compound; symmetry; case; theory; remark; result; expt.
ordered CdI1.5Cl0.5; R-3m, No. 166; neutral Cd self-interstitial, 24-atom cell; r²SCAN+D3(BJ); -; greatest distance moved by any host atom 0.250 angstrom; -
Si2CGe; Pmn2_1, No. 31; (100) facet, 8.1 Å film; PBEsol; -; ionization potential (IP) 4.87 eV; -
HfZr2TiO8; Pm, No. 6; neutral vacant O site (site 4 of 8), 24-atom cell, from the pure elements; MACE-MPA-0+D3(BJ) (machine-learned potential); -; formation energy 5.45 eV; -
Al2Si2O7; C2/c; (001) surface, 13.2 Å film; PBEsol; -; ionization potential (IP) 6.89 eV; -
orthorhombic germanium selenide; -; atomically thin sheet, 1 layer; rev-vdW-DF2; -; electron affinity 3.54 eV; GeSe (Pnma): electron affinity = 4.27 eV (ionisation energy less the band gap)
4H-Ag; P63/mmc; -; PBEsol; -; "N(E) within ~0.2 eV of E_F 0.279 states/eV per atom; ⟨v_F⟩ 13.54 10⁵ m/s"; -
titanium (Ti); -; (001) slab, about 12 Å thick, with Ag for the outermost Ti; PBE; -; N(E) within ~0.2 eV of E_F 1.159 states/eV per atom; -
AgTaS3; Pnma, No. 62; -; PET-OMat-S+D3(BJ) (machine-learned potential); -; ΔE_f -0.72 eV/atom; -
scandium(III) telluride (Sc2Te3); R-3m, No. 166; atomically thin sheet, 3 layers; PBE+D3(BJ); -; "mean nearest-neighbour distance 2.861 angstrom; out-of-plane distance between the outermost atoms 26.81 angstrom; average interlayer distance d 9.953 angstrom"; -
Al4In2P3As3; Cm, No. 8; -; PBE; -; "hole effective mass m_h* harmonically averaged over directions 0.225 m_e; formation energy referenced to the Cm phases of In2PAs and Al2PAs 17.17 meV atom⁻¹"; -
mercury telluride (HgTe); -; (110) slab, about 7 Å thick, with Se for the outermost Te; LDA; -; ionization potential (IP) 5.60 eV; -
rhombohedral antimony; -; (0001) facet, 7.4 Å film; PBE+D4; -; vacuum work function 4.33 eV; Sb (R-3m): work function = 4.63 eV
OsFe3C4; R3, No. 146; -; PET-OMat-S (machine-learned potential); -; cell volume per atom 9.0 Å3/atom; -
ReFe3; P6_3/mmc, No. 194; -; PBEsol; -; "length of lattice vector a 5.026 angstrom; unit-cell edge length c 4.005 angstrom"; -
MgCd4Se3Te2; Cm, No. 8; neutral vacant Te site (next to 4 Cd), 30-atom cell; r²SCAN; -; "calculated largest E_g near the Fermi energy 1.611 eV; calculated HOMO-LUMO gap 1.611 eV"; -
MgSn2O3; Cmme, No. 67; -; r²SCAN+D3(BJ); -; cell volume per atom 17.3 Å3/atom; -
SnSSe; Cm, No. 8; atomically thin sheet, 2 layers; r²SCAN+rVV10; -; calculated minimum direct band gap 1.110 eV; -
tungsten mononitride (WN); P6_3/mmc, No. 194; Nb substitutional on W (site 2 of 2), 1 in 16; r²SCAN; doubtful; substitution energy -2.23 eV; -
ordered InAs0.5P0.5; P3m1, No. 156; (11-20) facet, 8.4 Å film; MACE-MPA-0 (machine-learned potential); -; surface formation energy 0.45 J m⁻²; -
cesium superoxide (CsO2); I4/mmm, No. 139; S substitutional on O, under -2% of biaxial strain in the (001) plane, 1 in 16; LDA; -; N(E) within ~0.4 eV of E_F 1.109 states/eV per atom; -
ordered AlP0.4As0.6; Imm2, No. 44; neutral vacant As site (site 2 of 2), 30-atom cell; PBE0; -; "calculated HOMO-LUMO gap 1.154 eV; maximum spin magnetic moment on a single atom 0.050 Bohr magnetons"; -
orthorhombic platinum monogermanide; -; (100) facet, 8.7 Å film; PBE; -; surface formation energy 1.27 J m⁻²; -
strontium gallium tantalate (Sr2GaTaO6); I4/m, No. 87; neutral vacant O site (6-fold site), 30-atom cell; HSE06@PBE; -; "calculated largest E_g near the Fermi energy 3.294 eV; calculated HOMO-LUMO gap 3.294 eV"; -
rock-salt cadmium oxide; -; Cr substitutional on Cd, 12.5% Cr; HSE06; doubtful: differences from other cells or methods may come from unequal k-meshes, smearings or other settings; total magnetic moment per cell 3.926 Bohr magnetons; -